Calculated properties

formula; symmetry; functional; remark; formation enthalpy [eV/atom]; measured
Pb2ZrTiO6 (lead zirconium titanium oxide); #99; DFT (LDA); -; -2.73; -
Lu2Si3O9; P63/mcm; revTPSS; doubtful: it includes the strain energy of another functional's geometry; -3.10; -
Cu-Ga-Zn compound CuGaZn; #47; DFT (LDA); -; 0.00; -
WMoO6 (tungsten molybdenum oxide); #65; DFT (r2SCAN); -; -2.14; -
PbO (lead oxide); #225; DFT (LDA); -; -1.15; PbO (phase not stated): formation enthalpy = -220.5 kJ/mol (298 K)
TaVMo; P3m1; r2SCAN+rVV10; -; -0.06; -
InSb (indium antimonide); #194; DFT-PBE; -; 0.05; InSb (F-43m): formation enthalpy = -30.5 kJ/mol
Sc2GeSb2Se7; #164; DFT (r2SCAN); doubtful: it includes the strain energy of another functional's geometry; -0.91; -